Nb2CoNiSi2 in R-3m, no. 166; HSE06 hybrid DFT; atomic volume 15.1 Å3/atom
Al5PtNi2 in I4/mmm; DFT (PBEsol); atomic volume 13.2 Å3/atom
Sn6S2PoTe3 in C2/m; PET-MAD-S 1.6 (machine-learned potential); atomic volume 30.7 Å3/atom
Co5NiTe8 in F-43m; r2SCAN meta-GGA; atomic volume 20.8 Å3/atom
Mn5Ru in Amm2, no. 38; HSE06 hybrid DFT (remark: doubtful: it relaxed to a cell whose proportions differ from the given one's by over 8%); atomic volume 10.8 Å3/atom
NaSc2SbO6 in R3, no. 146; DFT (PBEsol); atomic volume 12.2 Å3/atom
InSb in Cmcm; r2SCAN meta-GGA; atomic volume 28.8 Å3/atom; vs measured: InSb (F-43m): volume 33.85 Å³/atom (diffraction)
Mg4GaPb in R-3m; r2SCAN meta-GGA; atomic volume 24.4 Å3/atom
Nb5Ni in Cmmm, no. 65, uniaxially strained by +2% along [001]; r2SCAN meta-GGA; atomic volume 16.8 Å3/atom; vs measured: unstrained Nb5Ni (Fd-3m): volume 16.44 Å³/atom (diffraction)
Ti3Ru3GeSi2 in P-62m, no. 189; SevenNet-0 (machine-learned potential); atomic volume 14.8 Å3/atom
Al6N3P2As in Pmm2, no. 25, at 4 GPa; r2SCAN meta-GGA; atomic volume 12.0 Å3/atom
TiCuAg in P6/mmm, no. 191; DFT (PBEsol); atomic volume 14.7 Å3/atom
Y4RuNi3 in I4/mmm, no. 139, ε_biax = +1.5% in the (001) plane; SevenNet-0 (machine-learned potential); atomic volume 19.9 Å3/atom
TiNbNi2Cu2 in P-3m1, no. 164; PET-OMat-S (machine-learned potential); atomic volume 13.1 Å3/atom
CrB-type vanadium monoboride in Cmcm, no. 63, uniaxially strained by -0.75% along [100]; r2SCAN meta-GGA; atomic volume 8.9 Å3/atom; vs measured: unstrained VB (Cmcm): volume 9.43 Å³/atom (diffraction)
Nb2Pt3S6Se4 in P3m1, no. 156; rev-vdW-DF2; atomic volume 20.1 Å3/atom
Y3Ru2In in P4/mmm, no. 123; TM; atomic volume 21.5 Å3/atom
CrTaNbN3 in P3m1, no. 156; PET-OMat-S (machine-learned potential); atomic volume 10.1 Å3/atom
zinc sulfide in P3m1, no. 156; Stillinger-Weber (force field); atomic volume 19.8 Å3/atom; vs measured: ZnS (10-layer polytype, P63mc): volume 19.76 Å³/atom (diffraction)
NiCu6 in Fmmm, no. 69; HSE06 hybrid DFT; atomic volume 11.8 Å3/atom
AlInS3 in R3m; DFT-LDA; atomic volume 20.5 Å3/atom
Cu2HgSiTe4 in Pmn21, no. 31; DFT (PBEsol); atomic volume 27.4 Å3/atom
In4S2Se3Te in Pm, no. 6, at 3 GPa; rev-vdW-DF2; atomic volume 24.6 Å3/atom
half-Heusler TiPtSn; HSE06 hybrid DFT; atomic volume 19.5 Å3/atom; vs measured: volume 19.48 Å³/atom (diffraction)
CoPd5Si3 in I-4m2, no. 119; DFT (PBEsol); atomic volume 14.5 Å3/atom
BaCaSbBr in R-3m, no. 166; LAK; atomic volume 40.0 Å3/atom
Hf2VPb in P4/mmm, no. 123; revTPSS; atomic volume 19.7 Å3/atom
CdIn7 in Fm-3m; r2SCAN meta-GGA; atomic volume 25.8 Å3/atom
potassium hexafluoroantimonate in Fm-3m, no. 225; DFT (PBEsol); atomic volume 23.2 Å3/atom
TaVPd in P4mm, no. 99, at 4.5 GPa; DFT (PBEsol); atomic volume 14.8 Å3/atom
C9H5N in P-1, no. 2; r²SCAN+D3(BJ); atomic volume 10.8 Å3/atom; vs measured: volume 11.57 Å³/atom (173 K, diffraction)
hexagonal barium fluoride, at 8 GPa; PET-MAD-S 1.6 (machine-learned potential); atomic volume 15.1 Å3/atom; vs measured: BaF2 (Fm-3m) at ambient pressure: volume 19.86 Å³/atom (diffraction)